First-principles data

formula, symmetry, case, theory, remark, result, measured
rhombohedral Cu5Ge, R32, +2.4% equibiaxial strain in (0001), DFT-r2SCAN, -, lattice constant a 4.562 angstrom; lattice parameter c 12.34 angstrom; density ρ 8.742 g/cm^3; ⟨d_NN⟩ 2.551 angstrom; shortest Ge–neighbor distance in the first coordination shell 2.558 angstrom; d_max from Ge to its first coordination shell 2.634 angstrom, -
orthorhombic Ag2CdGeS2Se2, Fmm2, -, DFT-HSE06, -, volume per atom 24.9 Å^3/atom, -
theta-aluminum oxide, -, -, DFT-r2SCAN, -, volume per atom 9.4 Å^3/atom, volume = 9.37 Å³/atom (diffraction)
hexagonal dinickel silicide, P-62m, -, DFT (LDA), doubtful: it includes the strain energy of another functional's geometry, formation energy from the elements -0.62 eV per atom, "Ni2Si (anti-PbCl2 type, low-temperature form, Pnma): formation enthalpy = -132 kJ/mol, or -0.455 eV/atom (298 K)"
Al2Ge2O7, C2/m, -, SevenNet-0 (machine-learned potential), -, volume per atom 11.0 Å^3/atom, Al2Ge2O7 (C2/c): volume = 11.39 Å³/atom (diffraction)
trigonal Ga2AlP2As, P3m1, +3.6% equibiaxial strain in (0001), PBEsol on HSE06 bands with spin–orbit coupling, -, "mean mobility of electrons over crystal directions at room temperature 557.3 cm²/(V s); electron mobility μ_n (avg. in strained plane, T = 300 K) 817.7 cm²/(V s); electron mobility μ_e normal to the strain plane at room temperature 36.48 cm²/(V s); μ_h (300 K, directional average) 382.2 cm²/(V s); 300 K average hole mobility in the plane of the applied strain 167.5 cm²/(V s); hole mobility perpendicular to the strained plane at room temperature 811.6 cm²/(V s)", -
tetragonal ZnGaN2, P-4m2, -, RPA@r²SCAN, doubtful: the cell and its end members may not have kept one structure, "E_mix (ref. ZnN and GaN, both F-43m) 19.81 meV per atom", -
tetragonal Sc2TiGeC, P4/mmm, -, DFT-HSE06, -, theoretical E_g 0.00 eV, -
tetragonal NaTiSe2, I-4m2, -, LDA+SOC, -, total magnetic moment per atom 0.18 Bohr magnetons per atom, -
orthorhombic NbMo2Pt, Ama2, -, DFT-PBEsol, -, Debye temperature from elastic constants 369.2 K, -
monoclinic Ba2CaPb3S6, C2/m, -, DFT-PBEsol, -, longitudinal wave velocity of the polycrystalline aggregate 3.959 km s⁻¹; transverse sound velocity v_t of the polycrystalline aggregate 2.199 km s⁻¹; Debye temperature from elastic constants 242.3 K, -
cubic RuNiMgGa, F-43m, -, DFT-HSE06, -, volume per atom 13.2 Å^3/atom, -
cubic ordered InSb0.25P0.75, P-43m, -, DFT-r2SCAN, -, directionally averaged lattice thermal conductivity κ_L at room temperature 20.24 W/(m K); lattice thermal conductivity (κ_xx + κ_yy + κ_zz)/3 at room temperature with one isotope per element 20.36 W/(m K), -
orthorhombic TaPd3, Pmmn, -, DFT-HSE06, -, K_0 225 GPa, -
SrLaAsS, R3m, +3.6% shear strain between [11-20] and [0001], DFT-r2SCAN, -, static ε_r 20.1, -
monoclinic Ti4Co7Ni, P2/m, -, DFT-PBEsol, -, formation energy from the elements -0.35 eV per atom, -
HfCo2Ga, Fm-3m, -1% uniaxial strain along [111], AM05, -, theoretical E_g 0.00 eV, -
tetragonal Ba3ZnN2O, P4/mmm, -, SevenNet-0 (machine-learned potential), -, volume per atom 22.8 Å^3/atom, -
trigonal K3Ta2BiO9, P-3m1, "(0001) in-plane biaxial strain of +2.25%, no out-of-plane cell relaxation", DFT-PBEsol, doubtful: two programs disagree under PBEsol, strain energy 15.50 meV per atom, -
rhombohedral ordered AlP0.25As0.75, R3m, at 6 gigapascals, PET-OMAD-S (machine-learned potential), -, volume per atom 20.7 Å^3/atom, -
monoclinic K2CaCl4, C2/m, "(010) in-plane biaxial strain of +2%, no out-of-plane cell relaxation", DFT-r2SCAN, -, static ε_r 6.3, -
tetragonal Sc2RhSn, P4/mmm, -, optPBE-vdW, -, density of states within about 0.2 eV of the Fermi energy 0.585 states/eV per atom; Fermi velocity averaged over the Fermi surface 4.002 10⁵ m/s, -
trigonal sodium hexachloroplumbate, P-3m1, -, PET-OMat-S (machine-learned potential), -, volume per atom 35.4 Å^3/atom, -
rhombohedral RbLaIn2Cl6, R3, +0.8% equibiaxial strain in (10-10), r²SCAN+rVV10+SOC, -, volume per atom 32.9 Å^3/atom, -